DFT results

SnCd4S4Se (space group I-4m2); LDA; volume 25.9 Å3/atom
Na2Co5Si4O14 (space group P-1); PBE+U; volume 12.2 Å3/atom
tantalum titanium nitride TaTi2N3 (space group R32, No. 155); r2SCAN; volume 10.1 Å3/atom
bcc ruthenium metal; optB88-vdW; volume 14.4 Å3/atom; vs measured: Ru (P63/mmc): volume 13.55 Å³/atom (diffraction)
scandium bismuth iron oxide ScBi2FeO6 (space group R3, No. 146); PET-OMat-S (machine-learned potential); volume 13.5 Å3/atom
CdZnSeS (space group Pmm2), -3% biaxial strain in the (001) plane; LDA+U; volume 22.2 Å3/atom
tungsten titanium rhenium sulfide WTi2ReS8 (space group P-6m2, No. 187), -0.8% biaxial strain parallel to (0001); PBE+D3(BJ); volume 17.4 Å3/atom
intermetallic BaPt5 (space group P6/mmm, No. 191), -1.5% biaxial strain parallel to (0001); MACE-MPA-0 (machine-learned potential); volume 19.6 Å3/atom
Ru3Co (space group Imm2), +1.5% uniaxial strain along [010]; PBEsol; volume 12.7 Å3/atom
rutile ZnF2 (space group P42/mnm), +0.8% uniaxial strain along [100]; MACE-MPA-0+D3(BJ) (machine-learned potential); volume 12.1 Å3/atom; vs measured: unstrained ZnF2 (P42/mnm): volume 11.56 Å³/atom (293 K, diffraction)
silver tantalate (space group R-3c, No. 167); RPBE; volume 12.8 Å3/atom; vs measured: AgTaO3 (R3c): volume 12.10 Å³/atom (diffraction)
alpha-NiS (space group P63/mmc); SevenNet-0 (machine-learned potential); volume 13.3 Å3/atom; vs measured: volume 13.60 Å³/atom (diffraction)